DFT results

Li2GeO3 in Cmc21, (100) surface, 14.5 Å film; LAK; computed min. direct gap: 4.637 eV [experimental value: bulk Li2GeO3 (Cmc21): optical gap 6.0 eV]
Al2Ga3Sb5(11-20) surface in R3m, slab thickness = 8.8 Å; AM05; ionization potential (IP): 4.53 eV
demicheleite-(Cl) (BiSCl) in Pnma, neutral sulfur monovacancy, supercell size: 24 atoms; PBE+D3(BJ); average nearest-neighbor outward relaxation at the defect site: -0.213 Å; maximum host-atom displacement: 0.493 Å
rock-salt HfN(001) surface in Fm-3m, slab thickness = 13.6 Å; PBEsol (remark: doubtful: it includes the strain energy of another functional's geometry); γ_surf: 1.78 J/m^2
rutile-type CoF2, bismuth at the cobalt position, sublattice concentration 1/8; LDA+U (remark: doubtful: the moment doesn't fit the electron count, so bands are partly filled on this k-mesh); total spin magnetic moment of the cell: 2.553 μB; maximum atom-resolved spin moment: 2.697 μB
Al3N2As in Imm2; PBE; density of states within about 0.2 eV of the Fermi energy: 0.152 states/eV per atom
WVO4 in Cmmm, (100) surface, 10.0 Å film; MACE-MPA-0 (machine-learned potential); γ_surf: 1.29 J/m^2
BiNbLi2O6 in R3; HSE06@PBE (remark: doubtful); computed maximum bandgap in the neighbourhood of the Fermi energy: 2.936 eV
Sn4PbSe5 in I4/mmm, arsenic at the selenium position (next to 4 Pb and 2 Sn), 20% As substitution; PBE (remark: doubtful); total spin magnetic moment of the cell: 0.110 μB; maximum atom-resolved spin moment: 0.046 μB
PtRu2(001) surface in Immm, slab thickness = 8.3 Å; LDA; work function: 4.31 eV
Cu2LaGe2 in I4/mmm, silicon at the germanium position, 10% Si substitution; RPBE; density of states within about 0.4 eV of the Fermi energy: 0.278 states/eV per atom
VCoCu in I4mm, (100) surface, 7.5 Å film; LDA; density of states within about 0.2 eV of the Fermi energy: 1.280 states/eV per atom; spin polarisation near the Fermi level: -2.79 %; maximum atom-resolved spin moment: 1.195 μB
Zn3Mg3Te2Se4 in Cm; PBEsol; average distance between Te and its 4 nearest neighbours: 2.701 Å; average distance between Se and its 4 nearest neighbours: 2.515 Å
Al2TiRu3 in P-3m1; MS2; density of states within about 0.4 eV of the Fermi energy: 0.571 states/eV per atom
Ca4SiI3Br in P-43m; LDA; conduction-band effective mass: 0.20 mₑ
ε-TaN in P-62m, neutral tantalum monovacancy (3-fold site), supercell size: 36 atoms; PBE; average nearest-neighbor outward relaxation at the defect site: 0.036 Å; maximum host-atom displacement: 0.036 Å
AuYGe in P63mc; PBE; enthalpy of formation: -0.86 eV atom⁻¹
MoWO4(100) surface in Cmmm, slab thickness = 3.5 Å; PBEsol; average distance from each atom to its closest neighbor: 1.945 Å; separation of the film's two opposite outermost atomic planes: 2.691 Å; min. internuclear distance: 1.901 Å
MoNbAs2 in Imm2; PBE; computed Eg: 0.00 eV
SnIn2Au2Sb in Pmm2, zinc at the indium position (site 1 of 4), sublattice concentration 1/8; PBEsol; density of states within about 0.4 eV of the Fermi energy: 0.380 states/eV per atom
HfSSe in Cm, two-dimensional (2D) nanosheet, layer number N = 1; PBE0@PBE; conduction band minimum below the vacuum level: 4.38 eV
GeSi2N4 in Pm, neutral N vacancy (site 2 of 8), 28-atom cell; PBE; computed gap between the highest occupied and lowest unoccupied levels: 0.000 eV
FeSr2O4, (001) thin film, slab thickness of about 12 Å, indexed in the ordered cell, Sr atoms nearest the surface replaced with Pb; PBEsol; work function: 3.72 eV
SiC2(11-20) surface in P-3m1, slab thickness = 4.4 Å; r2SCAN (remark: doubtful: it includes the strain energy of another functional's geometry); γ_surf: 1.97 J/m^2
1T-PtSSe, two-dimensional (2D) nanosheet, layer number N = 1; PBE+D3(BJ) (remark: doubtful); ionization potential (IP): 6.34 eV
SnMg4SiO8 in F-43m; PBE; enthalpy of formation: -2.44 eV atom⁻¹
ScGa2InO6 in Cm; SevenNet-0 (machine-learned potential); mean atomic volume: 12.5 Å^3/atom
Hf2S2SeTe in Pm, two-dimensional (2D) nanosheet, 2L; r2SCAN; computed Eg: 0.30 eV
clausthalite (PbSe), (110)-oriented surface, slab thickness = 4.4 Å; PBE; computed min. direct gap: 1.723 eV [experimental value: bulk PbSe (rocksalt, Fm-3m): smallest direct gap 0.29 eV (300 K, direct)]
MoW in Ama2; PBEsol; mean atomic volume: 15.7 Å^3/atom
Bi2O2S in I4/mmm, nitrogen at the oxygen position, sublattice concentration 1/10; PBEsol; lattice parameter a: 3.826 Å; c-axis lattice parameter: 11.93 Å; ⟨dNN⟩ (dopant site, 4-fold coordination): 2.236 Å; relative change in volume per atom: 0.514 %
W3SSe5, two-dimensional (2D) nanosheet; PBE (remark: doubtful); ionization potential (IP): 5.07 eV